rock-salt CdTe [Fm-3m] | vdW-DF-cx | bulk modulus: 59 GPa; vs experiment: bulk modulus = 68.7 GPa (6-coordinate, high-pressure phase)
ordered Hf$_{0.5}$Zr$_{0.5}$O$_2$ [Pmmn], biaxially strained by -1% in the (001) plane | revTPSS | calculated E$_{gap}$: 4.4 eV
ordered AlP$_{0.75}$As$_{0.25}$ [I$\bar{4}$2m] | r2SCAN meta-GGA | isotropic aggregate V$_S$: 4.304 km s⁻¹ | Debye temperature derived from elastic moduli: 515.8 K
Nb$_3$TaAsP$_3$ [Pmm2], +1.5% axial strain along [100] at fixed cross-section | AM05 (remark: doubtful) | average DOS within approximately ±0.2 eV of the Fermi level: 0.117 states/eV per atom
PMnO$_3$ [P4mm] | DFT (PBE) (remark: not the ground state) | largest single-site spin moment (m$_{max}$): 3.846 Bohr magnetons
L12 PdNi$_3$ | r2SCAN+rVV10 | net spin moment: 0.6 μB/atom; vs experiment: Ni0.75Pd0.25 (alloy, Fm-3m): saturation moment per atom = 0.59 μB
ordered In<sub>0.5</sub>Ga<sub>0.25</sub>Al<sub>0.25</sub>P [R3m] | DFT (PBE) | conduction-band effective mass: 0.10 m_e
Ta$_2$LiNaO$_6$ [R3] | PBE0@PBE | calculated smallest direct gap: 5.875 eV